DFT results

When H2MnP2O7 in C2/c is calculated with r²SCAN, the maximum local spin moment is 4.367 μ_B.
When a Fe2Co(11-20) slab in P-6m2, #187 (t_film = 3.6 Å) is calculated with GGA-PBEsol, the maximum local spin moment is 2.905 μ_B.
When V2CdBr6 in C2/m, #12 is calculated with DFT-LDA, the maximum local spin moment is 2.783 μ_B.
We ran GGA-PBEsol on a sheet of AuCoF6 and found that its maximum local spin moment is 2.825 μ_B.
We ran HSE on the (111) surface of Rb2ReI6 in Fm-3m (13.0 Å film) (remark: not the ground state) and found that its maximum local spin moment is 2.416 μ_B.
When a carbon atom occupying an oxygen lattice site (CO) (6-fold site) in Ba3SrTa2O9 in P-3m1, #164 (doped with 11.1% carbon) is calculated with MGGAC (remark: doubtful: differences from other cells or methods may come from unequal k-meshes, smearings or other settings), the maximum local spin moment is 0.766 μ_B.
We ran r²SCAN on a neutral O vacancy (next to 1 Al) in Sr4MoAlO8 in Cmmm (28-atom cell) (remark: doubtful: differences from other cells or methods may come from unequal k-meshes, smearings or other settings) and found that its maximum local spin moment is 1.147 μ_B.
When a (010) film of Fe2PVO7 (about 8 Å thick ({11-20} on the underlying hexagonal axes), with S for the outermost O) is calculated with GGA-PBEsol, the maximum local spin moment is 3.349 μ_B.
We ran AM05 on a silicon atom occupying a phosphorus lattice site (SiP) (next to 4 Al) in In2Al5P3As4 in R3m, #160 (1 of 9 replaced) and found that its maximum local spin moment is 0.092 μ_B.
We ran EV93 on FrNiBr3 in P6_3/mmc, #194 and found that its maximum local spin moment is 1.449 μ_B.
We ran HSE on a BaLaNiRuO6(100) slab in I-4, #82 (t_film = 8.3 Å) and found that its maximum local spin moment is 1.810 μ_B.
We ran r²SCAN on U3Pd3Sb4 in I-43d, #220 and found that its maximum local spin moment is 2.092 μ_B.
We ran r²SCAN+rVV10 on TlCoCl3 in P6_3/mmc, #194 and found that its maximum local spin moment is 2.615 μ_B.
When PuOF in P4/nmm is calculated with LDA+U, the maximum local spin moment is 4.315 μ_B.
We ran HISS on a sheet of MnSbTe in P3m1 (2 layers) and found that its maximum local spin moment is 4.056 μ_B.
When a (100) film of MnPd2Ga (about 8 Å thick ({110} on the underlying tetragonal axes)) is calculated with DFT-LDA, the maximum local spin moment is 3.969 μ_B.
When MgSnCoF6 in P312 is calculated with HISS, the maximum local spin moment is 2.751 μ_B.
We ran r²SCAN50 on Sr2RuRhO6 in R-3, #148 and found that its maximum local spin moment is 2.317 μ_B.
We ran r²SCAN on a Gd2OS2(110) slab in P2_1/c, #14 (t_film = 10.6 Å) and found that its maximum local spin moment is 6.929 μ_B.
We ran HSE on Y2MnSeS3 in R-3m, #166 and found that its maximum local spin moment is 4.468 μ_B.
When a neutral missing titanium atom (VTi) in Mg2TiO4 in Pbam, #55 (supercell of 28 atoms) is calculated with r²SCAN (remark: doubtful), the maximum local spin moment is 0.752 μ_B.
When a KRuO3(010) slab in P2_1/c, #14 (t_film = 8.2 Å) is calculated with r²SCAN, the maximum local spin moment is 0.472 μ_B.
We ran GGA-PBEsol on HfVF6 in Fm-3m, #225 and found that its maximum local spin moment is 2.314 μ_B.
When a (110)-oriented slab of BaVS3 (≈11 Å thick, S → O substitution at the outermost S sites) is calculated with r²SCAN, the maximum local spin moment is 1.147 μ_B.
We ran r²SCAN on a gallium atom occupying a tin lattice site (GaSn) in a sheet of SnSe (1 of 18 replaced) and found that its maximum local spin moment is 0.230 μ_B.
We ran HSE on a FeTeO3F(001) slab in P2_1/c, #14 (t_film = 12.3 Å) (remark: not the ground state) and found that its maximum local spin moment is 4.086 μ_B.
When a neutral missing fluorine atom (VF) in LuF3 in Pm-3m, #221 (supercell of 32 atoms) is calculated with r²SCAN (remark: doubtful: the result may have an error that comes from the set-up or the analysis), the maximum local spin moment is 0.045 μ_B.
When a fluorine atom occupying an oxygen lattice site (FO) in AlNbO4 in F-43m, #216 (1 of 16 replaced) is calculated with GGA-PBEsol (remark: doubtful: differences from other cells or methods may come from unequal k-meshes, smearings or other settings), the maximum local spin moment is 0.421 μ_B.
We ran GGA-PBEsol on Sn4Ge4AsO15 in Imm2, #44 and found that its maximum local spin moment is 0.410 μ_B.
We ran HSE on a nanosheet of CrSeBr in P3m1, #156 (number of layers: 1) and found that its maximum local spin moment is 3.218 μ_B.
When CuSiO3 in Pmma, #51 is calculated with r²SCAN+D3(BJ)+SOC (remark: not the ground state), the maximum local spin moment is 0.693 μ_B and the maximum absolute m_orb over all atomic sites is 0.026 μ_B.
Measurements on NiTiO3 (R-3) find an ordered moment of 2.25 μB (powder, for Ni, neutron diffraction). When ilmenite NiTiO3 is calculated with r²SCAN (remark: not the ground state), the maximum local spin moment is 1.656 μ_B.